When LaMnFeIr2As12 [No. 2] is calculated with DFT (PBE), the volume is 18 Å³/atom.
When 6H-ZnS is calculated with PET-MAD-S 1.6+D3(BJ) (machine-learned potential), the volume is 19 Å³/atom. When ZnS (8-layer polytype, P63mc) is measured, the volume is 19.71 Å³/atom (diffraction).